In5AlP6 (Pm, #6) ((001) plane strained biaxially by +2%) was studied in PBE, where its electron effective mass equals 0.05 m_e.

SrV2O4 (Cmc2_1, #36) was studied in r2SCAN, where its magnetic moment equals 0.57 μB/atom.

Within PET-MAD-S 1.6 (machine-learned potential), Ga4AlBi5 (I-4, #82) is found to have a formation energy of -0.02 eV/atom.

Within LAK, Hf2TiS6 (C2/m, #12) ((001) plane strained biaxially by +2%) (remark: doubtful) is found to have an electron effective mass of 1.03 m_e.

Within PBEsol, Cs3GaCl6 (Fm-3m, #225) is found to have a density of 3.346 g/cm³, a mean distance to the nearest neighbour of 2.758 Å, a lattice constant a of 11.06 Å and a mean distance from the Ga site to its 6 nearest neighbours of 2.364 Å.

InGaAsSb (Pmm2, #25) (uniaxial [100] strain of +2.4%, laterally clamped) was studied in PBE, where its mean distance to the nearest neighbour equals 2.651 Å, its shortest distance from Sb to its first shell of neighbours equals 2.690 Å and its longest distance from Sb to its first shell of neighbours equals 2.845 Å.

Within r2SCAN, pyrite-type RuS2 (Pa-3, #205) (under 9 GPa) is found to have a calculated smallest direct gap of 1.164 eV. Experimentally, RuS2 (Pa-3) at ambient pressure has a smallest direct gap of 1.85 eV.

Within HSE06, V2O5 (P-1, #2) is found to have a calculated band gap of 3.21 eV. In the lab, V2O5 (orthorhombic layered (Pmmn)) shows an optical gap of 2.3 eV (single crystal, 300 K, transmission EELS).

Within PW91, Hg2STe (P3m1, #156) (-1% uniaxial strain parallel to [0001]) is found to have a volume of 31.8 Å³/atom.

Within SevenNet-l3i5 (machine-learned potential), FeBiAsS (P4/nmm) is found to have a formation energy of 0.10 eV/atom.

Within PW91, TaNbV2O10 (Amm2, #38) ((001) plane strained biaxially by +1%) (remark: doubtful) is found to have a hole mass (harmonic mean over directions) of 1.856 m_e.

Within PBE, HfTiO4 (P-4m2, #115) is found to have a calculated smallest direct gap of 2.410 eV.

Within PBE+D3(BJ), In2SeS (P-6m2) is found to have a hole mass (harmonic mean over directions) of 0.174 m_e, a shear modulus (Hill average) of 14.93 GPa, a Young's modulus (Hill average) of 38.08 GPa, an elastic constant C11 of 67.42 GPa and an elastic constant C12 of 22.47 GPa.

Within PBE, Hf3NbC2N2 (Cm, #8) (-4.5% uniaxial strain parallel to [001]) is found to have a longest distance from Nb to its first shell of neighbours of 2.334 Å and a mean transverse strain of 1.154 %.

HfGe2SiO8 (P3, #143) was studied in SevenNet-0 (machine-learned potential), where its volume equals 20.1 Å³/atom.

Within SevenNet-l3i5 (machine-learned potential), CoCuAl (Pm) is found to have a lowest optical phonon at the zone centre (negative if imaginary) of -100.2 cm⁻¹.